Computed values

RuSi [P213], lattice fixed to that of CoSi / PBE / isotropic Poisson ratio (VRH) 0.335 / aggregate compressional wave velocity V_P 8.887 km/s / transverse elastic wave velocity in the polycrystal 4.424 km/s / Debye temperature (elastic) 667.3 K
low cristobalite (SiO2) / PBE (remark: doubtful) / isotropic Poisson ratio (VRH) -0.195; vs experiment: Poisson's ratio = -0.166 (low cristobalite)
TiCo2Be [Fm-3m] / PBE / isotropic Poisson ratio (VRH) 0.269 / aggregate compressional wave velocity V_P 7.064 km/s / transverse elastic wave velocity in the polycrystal 3.973 km/s / Debye temperature (elastic) 593.6 K
NiNbMo2 [Fm-3m], on the lattice of TiNbMo2 / PBE / isotropic Poisson ratio (VRH) 0.405
LuNiP [F-43m] / PBE+U / isotropic Poisson ratio (VRH) 0.325 / aggregate compressional wave velocity V_P 4.491 km/s / transverse elastic wave velocity in the polycrystal 2.285 km/s / Debye temperature (elastic) 299.8 K
YGa3 [Pm-3m] / PBEsol / isotropic Poisson ratio (VRH) 0.255 / aggregate compressional wave velocity V_P 4.529 km/s / transverse elastic wave velocity in the polycrystal 2.597 km/s / Debye temperature (elastic) 323.7 K
GaRu3C [Pm-3m], on the lattice of ZrRu3C / PBE / isotropic Poisson ratio (VRH) 0.278 / aggregate compressional wave velocity V_P 5.993 km/s / transverse elastic wave velocity in the polycrystal 3.322 km/s / Debye temperature (elastic) 460.8 K
Y3InO [Pm-3m] / r2SCAN+rVV10 / isotropic Poisson ratio (VRH) 0.253 / aggregate compressional wave velocity V_P 5.100 km/s / transverse elastic wave velocity in the polycrystal 2.934 km/s / Debye temperature (elastic) 348.8 K
L12 Ag3In / PBE / isotropic Poisson ratio (VRH) 0.380 / aggregate compressional wave velocity V_P 3.338 km/s / transverse elastic wave velocity in the polycrystal 1.466 km/s / Debye temperature (elastic) 184.7 K
K2Te [Fm-3m] / LDA / isotropic Poisson ratio (VRH) 0.308 / aggregate compressional wave velocity V_P 3.125 km/s / transverse elastic wave velocity in the polycrystal 1.646 km/s / Debye temperature (elastic) 158.0 K
rock-salt ScN [Fm-3m] / PBEsol / isotropic Poisson ratio (VRH) 0.190 / aggregate compressional wave velocity V_P 9.970 km/s / transverse elastic wave velocity in the polycrystal 6.166 km/s / Debye temperature (elastic) 906.6 K; vs experiment: Debye temperature = 721 K
Ga2PAs [Pmn21], on the lattice of In2PAs / r2SCAN (remark: doubtful) / isotropic Poisson ratio (VRH) -0.026
Pt3In [Pm-3m], lattice fixed to that of Pt3Ag / LDA / isotropic Poisson ratio (VRH) 0.357 / aggregate compressional wave velocity V_P 4.733 km/s / transverse elastic wave velocity in the polycrystal 2.235 km/s / Debye temperature (elastic) 303.3 K; vs experiment: unstrained Pt3In (Cu3Au type, Pm-3m): Debye temperature = 272 K (calorimetric, extrapolated to 0 K)
cubic SrZrO3 [Pm-3m] / PBEsol / isotropic Poisson ratio (VRH) 0.259 / aggregate compressional wave velocity V_P 7.371 km/s / transverse elastic wave velocity in the polycrystal 4.204 km/s / Debye temperature (elastic) 576.2 K; vs experiment: SrZrO3 (Pnma): Poisson's ratio = 0.25
Cs2SeBr6 [Fm-3m] / r2SCAN / isotropic Poisson ratio (VRH) 0.257 / aggregate compressional wave velocity V_P 2.207 km/s / transverse elastic wave velocity in the polycrystal 1.263 km/s / Debye temperature (elastic) 126.8 K
cubic GeTe [Fm-3m] / PBEsol / isotropic Poisson ratio (VRH) 0.178 / aggregate compressional wave velocity V_P 4.277 km/s / transverse elastic wave velocity in the polycrystal 2.678 km/s / Debye temperature (elastic) 297.4 K; vs experiment: GeTe (R3m): longitudinal speed of sound = 3.3 km/s (polycrystal, resonant ultrasound spectroscopy), transverse speed of sound = 1.8 km/s (polycrystal, resonant ultrasound spectroscopy); GeTe (rhombohedral, R3m): Poisson's ratio = 0.25 (ceramic, 300 K, derived from ultrasonic sound velocities); GeTe (trigonal, distorted NaCl, R3m): Debye temperature = 205 K (calorimetric, 3-D Debye fit to heat capacity, 50 K to room temperature)
ZnCd3S4 [P-43m] / PBEsol / isotropic Poisson ratio (VRH) 0.357 / aggregate compressional wave velocity V_P 4.447 km/s / transverse elastic wave velocity in the polycrystal 2.099 km/s / Debye temperature (elastic) 246.2 K
BaCaNb2O6 [Fm-3m] / r2SCAN / isotropic Poisson ratio (VRH) 0.300 / aggregate compressional wave velocity V_P 7.293 km/s / transverse elastic wave velocity in the polycrystal 3.895 km/s / Debye temperature (elastic) 546.7 K
Ca2Si [Fm-3m] / BLYP+D3(BJ) / isotropic Poisson ratio (VRH) 0.245 / aggregate compressional wave velocity V_P 6.077 km/s / transverse elastic wave velocity in the polycrystal 3.533 km/s / Debye temperature (elastic) 380.8 K
AlSb [F-43m] / r2SCAN+D3(BJ) / isotropic Poisson ratio (VRH) 0.263 / hardness (Vickers, empirical estimate) 4.925 GPa / aggregate compressional wave velocity V_P 4.888 km/s / transverse elastic wave velocity in the polycrystal 2.774 km/s / Debye temperature (elastic) 298.4 K; vs experiment: Poisson's ratio = 0.268 (isotropic average of measured elastic constants), microindentation hardness = 400 kgf/mm² (sphalerite, 50 g load), longitudinal speed of sound = 4.91 km/s, transverse speed of sound = 2.84 km/s, Debye temperature = 292 K (zincblende, 300 K)
zinc-blende BSb / PBEsol / isotropic Poisson ratio (VRH) 0.167 / hardness (Vickers, empirical estimate) 12.81 GPa / aggregate compressional wave velocity V_P 5.962 km/s / transverse elastic wave velocity in the polycrystal 3.770 km/s / Debye temperature (elastic) 467.4 K
Mg3GaC [Pm-3m] / PBEsol / isotropic Poisson ratio (VRH) 0.222 / aggregate compressional wave velocity V_P 6.488 km/s / transverse elastic wave velocity in the polycrystal 3.879 km/s / Debye temperature (elastic) 499.9 K
vacancy-ordered double perovskite Cs2TeI6 / PBE / isotropic Poisson ratio (VRH) 0.300 / aggregate compressional wave velocity V_P 2.164 km/s / transverse elastic wave velocity in the polycrystal 1.157 km/s / Debye temperature (elastic) 108.0 K
CoGa4 [Im-3m] / MACE-MPA-0 (machine-learned potential) / isotropic Poisson ratio (VRH) 0.274 / aggregate compressional wave velocity V_P 4.768 km/s / transverse elastic wave velocity in the polycrystal 2.662 km/s / Debye temperature (elastic) 344.0 K